DFT results

Q: What does r2SCAN+rVV10 give for orthorhombic La₂Ge₂Bi in Cmmm, no. 65?
A: The elastic shear modulus is 20.5 GPa, the elastic modulus (E) is 55.6 GPa, the Poisson's ratio ν is 0.36, the mass density is 7.78 g cm⁻³, the bulk modulus B is 64.4 GPa and the universal anisotropic index is 5.0.

As measured, Pb(OH)Cl (Pnma) has a density of 6.24 g/cm³ (laurionite).
Task: estimate the r2SCAN result for Pb(OH)Cl in Pnma.
Answer: elastic shear modulus 11.3 GPa, elastic modulus (E) 30.4 GPa, Poisson's ratio ν 0.35, mass density 6.12 g cm⁻³, bulk modulus B 33.2 GPa and universal anisotropic index 0.73

Q: What does r2SCAN give for tetragonal SrLa₄Ag₅ in P4/mmm, no. 123?
A: The elastic shear modulus is 18.5 GPa, the elastic modulus (E) is 49.2 GPa, the Poisson's ratio ν is 0.33, the mass density is 6.97 g cm⁻³, the bulk modulus B is 48.6 GPa and the universal anisotropic index is 0.15.

Task: estimate the r2SCAN result for cubic PrTl in Pm-3m, no. 221.
Answer: elastic shear modulus 18.4 GPa, elastic modulus (E) 49.7 GPa, Poisson's ratio ν 0.35, mass density 9.54 g cm⁻³, bulk modulus B 56.4 GPa and universal anisotropic index 2.8

Q: What does r2SCAN give for Ir2TaGa in I4/mmm?
A: The elastic shear modulus is 98.3 GPa, the elastic modulus (E) is 264 GPa, the Poisson's ratio ν is 0.34, the mass density is 17.6 g cm⁻³, the bulk modulus B is 277 GPa and the universal anisotropic index is 1.4.

Q: What does r2SCAN give for orthorhombic Y₃Ni₂Ge₂ in Immm, no. 71?
A: The elastic shear modulus is 41.6 GPa, the elastic modulus (E) is 108 GPa, the Poisson's ratio ν is 0.30, the mass density is 6.11 g cm⁻³, the bulk modulus B is 91.3 GPa and the universal anisotropic index is 0.60.

Task: estimate the r2SCAN+rVV10 result for monoclinic Bi₃Se₂S₂ in C2/m, no. 12.
Answer: elastic shear modulus 7.9 GPa, elastic modulus (E) 22.0 GPa, Poisson's ratio ν 0.40, mass density 6.87 g cm⁻³, bulk modulus B 31.5 GPa and universal anisotropic index 2.3

Q: What does r2SCAN give for orthorhombic TaCrNi₆ in Pmm2, no. 25?
A: The elastic shear modulus is 87.8 GPa, the elastic modulus (E) is 232 GPa, the Poisson's ratio ν is 0.32, the mass density is 10.6 g cm⁻³, the bulk modulus B is 218 GPa and the universal anisotropic index is 0.32.

Task: estimate the r2SCAN result for monoclinic RbHTeOF₄ in C2/c, no. 15.
Answer: elastic shear modulus 8.9 GPa, elastic modulus (E) 23.1 GPa, Poisson's ratio ν 0.29, mass density 3.86 g cm⁻³, bulk modulus B 18.7 GPa and universal anisotropic index 1.4

Task: estimate the r2SCAN result for trigonal TiCr₃Al₂C₂ in P3m1, no. 156.
Answer: elastic shear modulus 129 GPa, elastic modulus (E) 303 GPa, Poisson's ratio ν 0.17, mass density 4.93 g cm⁻³, bulk modulus B 154 GPa and universal anisotropic index 0.01

Task: estimate the r2SCAN result for tetragonal Y₂PdPt₃Al₄ in P-4m2, no. 115.
Answer: elastic shear modulus 20.8 GPa, elastic modulus (E) 59.3 GPa, Poisson's ratio ν 0.42, mass density 8.88 g cm⁻³, bulk modulus B 129 GPa and universal anisotropic index 3.8

Q: What does r2SCAN give for tetragonal Sc₂NiPtC in P4/mmm, no. 123?
A: The elastic shear modulus is 70.3 GPa, the elastic modulus (E) is 183 GPa, the Poisson's ratio ν is 0.30, the mass density is 7.94 g cm⁻³, the bulk modulus B is 148 GPa and the universal anisotropic index is 0.65.

Task: estimate the r2SCAN+rVV10 result for BiSbS3 in Pnma.
Answer: elastic shear modulus 19.3 GPa, elastic modulus (E) 48.7 GPa, Poisson's ratio ν 0.26, mass density 5.72 g cm⁻³, bulk modulus B 31.6 GPa and universal anisotropic index 1.6

Task: estimate the r2SCAN result for orthorhombic NdPS in Pnma, no. 62.
Answer: elastic shear modulus 49.4 GPa, elastic modulus (E) 123 GPa, Poisson's ratio ν 0.24, mass density 5.20 g cm⁻³, bulk modulus B 79.8 GPa and universal anisotropic index 0.38

Q: What does r2SCAN give for tetragonal Zr₂MnPd in P4/mmm, no. 123?
A: The elastic shear modulus is 42.7 GPa, the elastic modulus (E) is 113 GPa, the Poisson's ratio ν is 0.33, the mass density is 7.66 g cm⁻³, the bulk modulus B is 108 GPa and the universal anisotropic index is 1.3.

Q: What does r2SCAN give for hexagonal YRh₄Ga₆ in P-6m2, no. 187?
A: The elastic shear modulus is 35.1 GPa, the elastic modulus (E) is 97.6 GPa, the Poisson's ratio ν is 0.39, the mass density is 8.60 g cm⁻³, the bulk modulus B is 148 GPa and the universal anisotropic index is 0.13.

Task: estimate the r2SCAN result for cubic Cu₃MnS₄ in P-43m, no. 215.
Answer: elastic shear modulus 23.7 GPa, elastic modulus (E) 60.3 GPa, Poisson's ratio ν 0.27, mass density 3.94 g cm⁻³, bulk modulus B 44.1 GPa and universal anisotropic index 0.37

Task: estimate the r2SCAN+U result for CrGeMoO6 in P42nm.
Answer: elastic shear modulus 130 GPa, elastic modulus (E) 332 GPa, Poisson's ratio ν 0.28, mass density 5.76 g cm⁻³, bulk modulus B 248 GPa and universal anisotropic index 1.1

Task: estimate the r2SCAN result for triclinic Ge₇Si₉ in P1, no. 1.
Answer: elastic shear modulus 63.8 GPa, elastic modulus (E) 153 GPa, Poisson's ratio ν 0.20, mass density 3.73 g cm⁻³, bulk modulus B 85.9 GPa and universal anisotropic index 0.26

Task: estimate the r2SCAN result for tetragonal V₄Fe₃Co in P4/mmm, no. 123.
Answer: elastic shear modulus 93.3 GPa, elastic modulus (E) 229 GPa, Poisson's ratio ν 0.23, mass density 7.22 g cm⁻³, bulk modulus B 140 GPa and universal anisotropic index 0.05

Task: estimate the r2SCAN result for trigonal BaCaAu₂Ge₂ in P-3m1, no. 164.
Answer: elastic shear modulus 33.0 GPa, elastic modulus (E) 84.1 GPa, Poisson's ratio ν 0.27, mass density 8.19 g cm⁻³, bulk modulus B 58.9 GPa and universal anisotropic index 0.78

Task: estimate the r2SCAN+rVV10 result for monoclinic Ho(OH)₂Cl in P2₁/m, no. 11.
Answer: elastic shear modulus 32.2 GPa, elastic modulus (E) 82.2 GPa, Poisson's ratio ν 0.28, mass density 5.67 g cm⁻³, bulk modulus B 53.5 GPa and universal anisotropic index 3.7

Task: estimate the r2SCAN+U result for orthorhombic ScVF₇ in Cmcm, no. 63.
Answer: elastic shear modulus 31.3 GPa, elastic modulus (E) 84.4 GPa, Poisson's ratio ν 0.35, mass density 3.32 g cm⁻³, bulk modulus B 86.5 GPa and universal anisotropic index 5.4

Q: What does r2SCAN give for monoclinic Ti₄Ni₂In₅ in P2/m, no. 10?
A: The elastic shear modulus is 62.5 GPa, the elastic modulus (E) is 156 GPa, the Poisson's ratio ν is 0.25, the mass density is 7.40 g cm⁻³, the bulk modulus B is 103 GPa and the universal anisotropic index is 0.10.

Q: What does r2SCAN give for rhombohedral SrCa₂Zn₂In₂ in R-3m, no. 166?
A: The elastic shear modulus is 25.8 GPa, the elastic modulus (E) is 61.9 GPa, the Poisson's ratio ν is 0.20, the mass density is 4.42 g cm⁻³, the bulk modulus B is 32.6 GPa and the universal anisotropic index is 0.49.

Q: What does r2SCAN give for triclinic Pb₆B₁₀O₂₁ in P-1, no. 2?
A: The elastic shear modulus is 27.3 GPa, the elastic modulus (E) is 67.7 GPa, the Poisson's ratio ν is 0.24, the mass density is 6.09 g cm⁻³, the bulk modulus B is 33.9 GPa and the universal anisotropic index is 2.7.

Q: What does r2SCAN give for rhombohedral Mg₄NiCu₂ in R-3m, no. 166?
A: The elastic shear modulus is 30.6 GPa, the elastic modulus (E) is 79.5 GPa, the Poisson's ratio ν is 0.30, the mass density is 4.05 g cm⁻³, the bulk modulus B is 65.6 GPa and the universal anisotropic index is 0.13.

Task: estimate the r2SCAN result for YRh3Si2 in Imma.
Answer: elastic shear modulus 103 GPa, elastic modulus (E) 262 GPa, Poisson's ratio ν 0.27, mass density 7.99 g cm⁻³, bulk modulus B 186 GPa and universal anisotropic index 0.16

Task: estimate the r2SCAN result for rhombohedral Y₈P₃SeS₄ in R-3m, no. 166.
Answer: elastic shear modulus 59.5 GPa, elastic modulus (E) 147 GPa, Poisson's ratio ν 0.23, mass density 4.73 g cm⁻³, bulk modulus B 91.2 GPa and universal anisotropic index 0.77

Q: What does r2SCAN+rVV10 give for orthorhombic Ag₂SbS₃ in Imm2, no. 44?
A: The elastic shear modulus is 7.9 GPa, the elastic modulus (E) is 21.9 GPa, the Poisson's ratio ν is 0.39, the mass density is 5.24 g cm⁻³, the bulk modulus B is 7.7 GPa and the universal anisotropic index is 23.

Task: estimate the r2SCAN result for HfCoGa5 in P4/mmm.
Answer: elastic shear modulus 61.0 GPa, elastic modulus (E) 157 GPa, Poisson's ratio ν 0.29, mass density 8.88 g cm⁻³, bulk modulus B 121 GPa and universal anisotropic index 0.17

Experimentally, SrGd2Al2O7 (I4/mmm) has a shear modulus of 108.9 GPa (polycrystal, sound velocity), a Young's modulus of 257.9 GPa (polycrystal, 95.5% dense, sound velocity), a Poisson's ratio of 0.243 (polycrystal, sound velocity) and a bulk modulus of 174.5 GPa (polycrystal, sound velocity).
Task: estimate the r2SCAN result for tetragonal SrGd₂Al₂O₇ in I4/mmm, no. 139.
Answer: elastic shear modulus 114 GPa, elastic modulus (E) 286 GPa, Poisson's ratio ν 0.25, mass density 6.96 g cm⁻³, bulk modulus B 188 GPa and universal anisotropic index 0.28